Computed values

DFT-PBE gives a (001) film of NbC (about 9 Å thick, with Cr for the outermost Nb) an E_vac − EF of 4.6 eV.

PW91 gives the (110) surface of TaAs (I41md) (3.6 Å film) an E_vac − EF of 4.3 eV.

DFT-PBE gives a freestanding sheet of SSe₂TeZr₂ (remark: doubtful) an E_vac − EF of 5.0 eV.

rev-vdW-DF2 gives a freestanding sheet of Br₂CoCrS₂ (Pmm2) (1 layer) (remark: doubtful) an E_vac − EF of 5.8 eV.

DFT-r2SCAN gives the (0 1 0) surface plane of Si₂WZr (Pmc2₁) (5.0 Å film) an E_vac − EF of 4.0 eV.

DFT-PBEsol predicts that the (1 1 0) surface plane of CuFeMgMo (P4mm) (7.5 Å film) has an E_vac − EF of 4.0 eV.

DFT-PBEsol predicts that neutral gallium on the selenium site in a sheet of Ga₂SeTe (36-atom cell) (remark: doubtful) has an E_vac − EF of 4.9 eV.

DFT (LDA) gives a freestanding sheet of manganese phosphorus triselenide (R-3) (1 layer) (remark: not the ground state) an E_vac − EF of 4.8 eV.

Experimentally, Y2C (R-3m) has a work function of 2.9 eV (polycrystal, photoelectron spectroscopy). DFT-r2SCAN gives the (11-20) surface plane of diyttrium carbide electride (R-3m) (10.7 Å film) an E_vac − EF of 2.8 eV.

optB86b-vdW gives the (1 1 0) surface plane of B₄RuZn (Pmm2) (9.8 Å film) an E_vac − EF of 4.5 eV.

Measurements on MnPS3 (layered MPS3 structure, C2/m) find a work function of 5.45 eV (few layers, 13 layers, (001) face, ARPES secondary electron cutoff). rev-vdW-DF2 predicts that a freestanding sheet of manganese phosphorus trisulfide (C2/m) (2 layers) (remark: not the ground state) has an E_vac − EF of 5.4 eV.

DFT-PBE predicts that the (11-20) surface plane of Ni2In-type CoGeMn (4.1 Å film) has an E_vac − EF of 4.5 eV.

DFT-PBE predicts that the (0 1 0) surface plane of N₅Nb₃V₂ (Amm2) (7.1 Å film) has an E_vac − EF of 3.9 eV.

DFT (LDA) gives the (100) surface of CoNiGeSi (P21) (9.0 Å film) an E_vac − EF of 4.8 eV.

DFT-r2SCAN gives the (11-20) surface of TaNbC (P3m1) (9.3 Å film) an E_vac − EF of 3.5 eV.

DFT-PBEsol gives the (1 0 0) surface plane of Ge₂LaPd₂ (I4/mmm) (4.3 Å film) an E_vac − EF of 4.1 eV.

DFT-PBEsol gives the (11-20) surface plane of manganese antimonide (P6₃/mmc) (8.0 Å film) an E_vac − EF of 4.4 eV.

DFT-PBEsol gives the (100) surface of LaYSi (I4/mmm) (6.7 Å film) an E_vac − EF of 3.1 eV.

DFT-PBEsol predicts that the (0 0 1) surface plane of AuCu₂Sn (Cmcm) (4.4 Å film) has an E_vac − EF of 4.6 eV.

DFT (LDA) gives the (11-20) surface plane of NiSi₄Ti (R-3m) (3.6 Å film) an E_vac − EF of 4.4 eV.

DFT-PBE gives the (1 0 0) surface plane of La₂Sb (I4/mmm) (4.7 Å film) an E_vac − EF of 2.7 eV.

DFT (LDA) gives the (11-20) surface plane of CSi₃ (R3m) (6.6 Å film) an E_vac − EF of 4.9 eV.

DFT-PBE gives the (1 1 0) surface plane of GeRu₂Si (P4/mmm) (6.3 Å film) an E_vac − EF of 4.8 eV.

vdW-DF-cx gives the (1 0 0) surface plane of AuCuIn₄ (I422) (13.6 Å film) an E_vac − EF of 3.9 eV.

DFT-PBEsol gives the (0 1 0) surface plane of InSn (C2/m) (4.9 Å film) an E_vac − EF of 4.2 eV.

DFT-PBEsol gives the (110) surface of WMoN (P2/m) (4.9 Å film) an E_vac − EF of 4.7 eV.

DFT-r2SCAN predicts that the (11-20) surface plane of HfN₂V (P-6m2) (8.9 Å film) (remark: doubtful) has an E_vac − EF of 2.7 eV.

DFT-r2SCAN predicts that a sheet of InGaO2 (remark: doubtful) has an E_vac − EF of 4.5 eV.

DFT-PBEsol predicts that the (1 0 0) surface plane of FeSeTe (Pmn2₁) (5.6 Å film) (remark: doubtful) has an E_vac − EF of 4.8 eV.

DFT-PBEsol predicts that the (11-20) surface of Sc2Y (R-3m) (6.7 Å film) has an E_vac − EF of 3.0 eV.

DFT-PBEsol predicts that the (1 1 0) surface plane of LiLu₂Pt (Fm-3m) (7.2 Å film) has an E_vac − EF of 3.5 eV.

Experimentally, MoTe2 (2H, P63/mmc) has a work function of 4.8 eV ((001) face, 300 K, photoelectron spectroscopy). DFT-PBE predicts that the (0 0 1) surface plane of molybdenum ditelluride (Pa-3) (10.1 Å film) (remark: doubtful: the cells may differ in a second way, such as a distortion that only some of them made, so their differences needn't come from the stated change) has an E_vac − EF of 4.6 eV.